rock-salt TiN in Fm-3m (+0.75% biaxial strain in the (001) plane) was studied in PBE+D3(BJ)-ATM (remark: without LO-TO splitting), where its highest phonon wavenumber at q = 0 (without LO–TO splitting) equals 539 1/cm.
Within PBE, Na3ClI2 in P-3m1 (+3% biaxial strain in the (0001) plane) (remark: without LO-TO splitting) is found to have a highest phonon wavenumber at q = 0 (without LO–TO splitting) of 170 1/cm.
monoclinic Ta$_{2}$Cr$_{2}$CN$_{3}$ in C2/m was studied in MACE-MPA-0 (machine-learned potential) (remark: without LO-TO splitting), where its highest phonon wavenumber at q = 0 (without LO–TO splitting) equals 623 1/cm.
Experiment gives CeB6 (Pm-3m) a highest zone-centre phonon of 1271 cm⁻¹ (single crystal, 300 K, Raman scattering). Within SevenNet-l3i5 (machine-learned potential), cubic CeB$_{6}$ (cerium hexaboride) in Pm$\bar{3}$m (remark: without LO-TO splitting) is found to have a highest phonon wavenumber at q = 0 (without LO–TO splitting) of 1365 1/cm.
As measured, AlN (F-43m) has a highest zone-centre phonon of 646 cm⁻¹ (film, infrared spectroscopic ellipsometry). Within r2SCAN, zinc blende aluminum nitride ((001) in-plane biaxial strain of +1.6%, no out-of-plane cell relaxation) (remark: without LO-TO splitting) is found to have a highest phonon wavenumber at q = 0 (without LO–TO splitting) of 635 1/cm.
Experimentally, unstrained GeTe (rhombohedral ferroelectric, R3m) has a highest zone-centre phonon of 127 cm⁻¹ (Raman scattering). rhombohedral germanium telluride (+0.75% equibiaxial strain in (0001)) was studied in revPBE (remark: without LO-TO splitting), where its highest phonon wavenumber at q = 0 (without LO–TO splitting) equals 154 1/cm.
tetragonal YInAl$_{2}$N$_{4}$ in P4/mmm was studied in PET-OMat-S+D3(BJ) (machine-learned potential) (remark: without LO-TO splitting), where its highest phonon wavenumber at q = 0 (without LO–TO splitting) equals 758 1/cm.
Mg2Zn5STe6 in R3m was studied in SevenNet-0+D3(BJ) (machine-learned potential) (remark: without LO-TO splitting), where its highest phonon wavenumber at q = 0 (without LO–TO splitting) equals 291 1/cm.
Within SevenNet-l3i5+D3(BJ) (machine-learned potential), α-NaVO$_{2}$ (remark: not the ground state; without LO-TO splitting) is found to have a highest phonon wavenumber at q = 0 (without LO–TO splitting) of 527 1/cm.
When unstrained Si3N4 (P63/m) is measured, the highest zone-centre phonon is 1047 cm⁻¹ (Raman). Within PBEsol, beta-silicon nitride (-1.6% equibiaxial strain in (0001)) (remark: without LO-TO splitting) is found to have a highest phonon wavenumber at q = 0 (without LO–TO splitting) of 1065 1/cm.
hexagonal TaN (tantalum nitride) in P6$_{3}$/mmc was studied in PET-OMAD-S (machine-learned potential) (remark: without LO-TO splitting), where its highest phonon wavenumber at q = 0 (without LO–TO splitting) equals 568 1/cm.
tetragonal PbSn in I$\bar{4}$m2 was studied in optB88-vdW (remark: without LO-TO splitting), where its highest phonon wavenumber at q = 0 (without LO–TO splitting) equals 95 1/cm.
Within PET-OMAD-S+D3(BJ) (machine-learned potential), trigonal Hf$_{3}$SSe$_{5}$ in P3m1 (remark: without LO-TO splitting) is found to have a highest phonon wavenumber at q = 0 (without LO–TO splitting) of 308 1/cm.
Within GFN1-xTB (tight binding), orthorhombic TiW$_{6}$ in Fmmm (remark: without LO-TO splitting) is found to have a highest phonon wavenumber at q = 0 (without LO–TO splitting) of 359 1/cm.
Within PBEsol, trigonal Hg$_{2}$Zn$_{4}$Se$_{3}$Te$_{3}$ in P3m1 (+2.25% [11$\bar{2}$0]/[0001] shear strain) (remark: without LO-TO splitting) is found to have a highest phonon wavenumber at q = 0 (without LO–TO splitting) of 227 1/cm.
Experiment gives Si0.5Ge0.5 (diamond-type random alloy, Fd-3m) a highest zone-centre phonon of 490 cm⁻¹ (film, 300 K, Raman scattering). Within PET-OMAD-S (machine-learned potential), zinc blende Si$_{0.5}$Ge$_{0.5}$ (remark: without LO-TO splitting) is found to have a highest phonon wavenumber at q = 0 (without LO–TO splitting) of 403 1/cm.
rhombohedral Ta$_{3}$V$_{3}$GaGe in R3 was studied in PET-MAD-S 1.6 (machine-learned potential) (remark: without LO-TO splitting), where its highest phonon wavenumber at q = 0 (without LO–TO splitting) equals 293 1/cm.
Within LDA, NiSc in Pm-3m (remark: without LO-TO splitting) is found to have a highest phonon wavenumber at q = 0 (without LO–TO splitting) of 197 1/cm.
tetragonal ordered Ge$_{0.9}$Si$_{0.1}$ in I$\bar{4}$m2 (+1.5% [100]/[001] shear strain) was studied in PBE+D3(BJ) (remark: without LO-TO splitting), where its highest phonon wavenumber at q = 0 (without LO–TO splitting) equals 386 1/cm.
Within PET-MAD-S 1.6 (machine-learned potential), rhombohedral LuWAs$_{3}$ in R$\bar{3}$c (remark: without LO-TO splitting) is found to have a highest phonon wavenumber at q = 0 (without LO–TO splitting) of 276 1/cm.
Within PBEsol, rhombohedral ordered In$_{0.5}$Al$_{0.5}$P$_{0.5}$Sb$_{0.5}$ in R3m (remark: without LO-TO splitting) is found to have a highest phonon wavenumber at q = 0 (without LO–TO splitting) of 410 1/cm.
Experiment gives unstrained CuCl (F-43m) a highest zone-centre phonon of 173 cm⁻¹ (single crystal, 80 K, Raman). zinc blende copper(I) chloride (+0.75% equibiaxial strain in (110)) was studied in CHGNet 0.3.0+D3(BJ) (machine-learned potential) (remark: without LO-TO splitting), where its highest phonon wavenumber at q = 0 (without LO–TO splitting) equals 184 1/cm.
trigonal GeSi$_{5}$C$_{6}$ in P3m1 ((0001) in-plane biaxial strain of -4.5%, no out-of-plane cell relaxation) was studied in GFN1-xTB (tight binding) (remark: without LO-TO splitting), where its highest phonon wavenumber at q = 0 (without LO–TO splitting) equals 859 1/cm.
Within SevenNet-l3i5 (machine-learned potential), monoclinic aluminum niobate (remark: without LO-TO splitting) is found to have a highest phonon wavenumber at q = 0 (without LO–TO splitting) of 916 1/cm.